DFT results

formula, space group, case, functional, remark, average volume per atom [Å^3/atom], expt.
rhombohedral ordered Cd0.5Zn0.5Se, #160, -, DFT-PBEsol, -, 25, -
hexagonal GePt6Si2, #174, uniaxial [0001] strain of +1%, DFT-r2SCAN, -, 15, -
monoclinic Ga2InN3, #8, -, DFT-PBE, -, 13, -
rhombohedral vanadium sesquioxide (V2O3), #166, under an applied pressure of 2 GPa, PET-OMAD-S (machine-learned potential), -, 17, V2O3 (R-3c) at ambient pressure: volume = 9.86 Å³/atom (diffraction)
tetragonal GeMoSi, #123, under biaxial strain of +1.5% in the (001) plane, MACE-MPA-0 (machine-learned potential), -, 15, -
tetragonal NNbO, #109, under biaxial strain of -1.5% in the (001) plane, PET-MAD-S 1.6 (machine-learned potential), -, 13, unstrained NNbO (P21/c): volume = 10.65 Å³/atom (diffraction)
trigonal Ge2In2O5, #164, -, r2SCAN+rVV10, -, 13, -
hexagonal AgRu3Si2, #191, -, DFT-PBEsol, -, 15, -
CaPt5, P6/mmm, -2% biaxial strain in the (11-20) plane, DFT-PBEsol, -, 17, -
orthorhombic Au3Sb, #25, -, DFT-r2SCAN, doubtful: it relaxed to a cell whose proportions differ from the given one's by over 8%, 20, -
C54 titanium digermanide, -, -, DFT-PBE, -, 16, volume = 15.97 Å³/atom (diffraction)
NaCl-type cadmium telluride, -, under biaxial strain of +1% in the (001) plane, SevenNet-l3i5 (machine-learned potential), -, 29, unstrained CdTe (F-43m): volume = 34.01 Å³/atom (diffraction)
gamma-titanium aluminide, -, -, EAM (force field), -, 17, -
rhombohedral CaFNSr, #160, -, PET-MAD-S 1.6 (machine-learned potential), -, 17, -
tetragonal Al8Cu4Y, #139, uniaxial [110] strain of -3%, PET-OMAD-S (machine-learned potential), -, 15, -
cubic ordered Si0.375Ge0.625, #215, -, DFT (LDA), -, 21, -